Simulation summary

Crystal & Space group & System & measured & Theory & Remark & Result \\
\hline
Nb11V & Cmmm & - & - & HSE & - & enthalpy of formation 0.03 eV/atom \\
CoPtRh$_{3}$Al$_{3}$ & #99 & - & - & MS2 & - & calculated E$_{g}$ 0.00 eV \\
Ti$_{3}$CoPd$_{2}$Ge$_{3}$ & #38 & (001) biaxial strain, ε = -0.5% & - & r²SCAN & - & maximum first-shell bond length around titanium 3.400 Å; out-of-plane strain normal to (001) 0.495 % \\
Hf2ZrNi4P4 & I-42m & - & - & HSE & - & calculated E$_{g}$ 0.00 eV \\
dipotassium hexafluorozirconate (K$_{2}$ZrF$_{6}$) & #189 & - & - & r²SCAN & - & bulk elastic modulus 59 GPa \\
Rh$_{8}$Li$_{3}$ZnGe$_{4}$ & #139 & - & - & HSE & - & V/N 13.0 Å3/atom \\
Sc$_{3}$S$_{4}$ & #12 & (010) biaxial strain, ε = -2.25% & - & r²SCAN & - & DOS near E$_{F}$ (about ±0.2 eV) 0.286 states/eV per atom; E$_{strained}$ − E$_{unstrained}$ 10.88 meV atom⁻¹; average in-plane normal stress (+ tensile, − compressive) -3.813 GPa \\
ordered Hf$_{0.25}$Zr$_{0.5}$Ti$_{0.25}$O$_{2}$ & #139 & - & - & GGA-PBEsol & - & median photon energy hν for optical transitions 7.155 eV \\
Re3Pt12Cu & P4/mmm & - & - & SevenNet-0 (machine-learned potential) & - & V/N 15.2 Å3/atom \\
strontium boride (SrB$_{6}$) & #221 & ε_[110] = -2.25%, uniaxial & - & GGA-PBEsol & - & E$_{strained}$ − E$_{unstrained}$ 3.670 meV atom⁻¹; uniaxial stress (+ tensile, − compressive) -5.016 GPa \\
HfTa$_{5}$C$_{3}$Ge$_{3}$ & #156 & - & - & r²SCAN & - & enthalpy of formation 0.11 eV/atom \\
Mg2In3MnS8 & R-3m & at 0.5 GPa & - & CHGNet 0.3.0 (machine-learned potential) & - & V/N 21.9 Å3/atom \\
Co2CrGaO6 & R3 & +1.6% biaxial strain in the (0001) plane, other dimensions held & - & HSE03 & - & net magnetic moment μ 0.30 μ_B/atom \\
AuPd2SnBi & P3m1 & - & - & HSE & - & DOS near E$_{F}$ (about ±0.2 eV) 0.289 states/eV per atom \\
Pb$_{4}$Sn$_{3}$S$_{7}$ & #44 & - & - & PET-OMAD-S (machine-learned potential) & - & enthalpy of formation -0.51 eV/atom \\
MgLiCuSnSTe$_{3}$ & #1 & - & - & GGA-PBEsol & - & enthalpy of formation -0.53 eV/atom \\
In4Sb3Se & Pmm2 & - & - & r²SCAN & - & DOS near E$_{F}$ (about ±0.2 eV) 0.426 states/eV per atom \\
CoSn$_{4}$ & #125 & - & - & GGA-PBEsol & - & calculated E$_{g}$ 0.00 eV \\
C$_{22}$H$_{12}$S$_{2}$ & #4 & at 2 GPa & C22H12S2 (P21): a = 6.187, b = 7.662, c = 16.21 Å (single crystal, 293 K, single-crystal X-ray diffraction, on the paper's own axes) & r²SCAN+D3(BJ) & - & length of lattice vector a 5.968 Å; length of lattice vector b 6.990 Å; lattice constant c 15.83 Å; density 1.714 g/cm^3; mean nearest-neighbour distance 1.203 Å; shortest center-to-vertex distance in the C coordination polyhedron 1.080 Å \\
SrCuZnAs$_{2}$ & #5 & - & - & GGA-PBEsol & - & V/N 19.8 Å3/atom \\
Co$_{3}$CuNi$_{4}$ & #8 & - & - & HISS & - & net magnetic moment μ 1.21 μ_B/atom \\
Ba$_{2}$GaNbO$_{6}$ & #225 & - & - & WC & - & calculated E$_{g}$ 3.38 eV \\
Co$_{6}$NiGe$_{4}$ & #156 & - & - & vdW-DF2 & doubtful: it includes the strain energy of another functional's geometry & enthalpy of formation 0.27 eV/atom \\
RhAg$_{3}$Cu$_{4}$ & #10 & (001) biaxial strain, ε = +0.8% & - & GGA-PBEsol & - & V/N 13.9 Å3/atom \\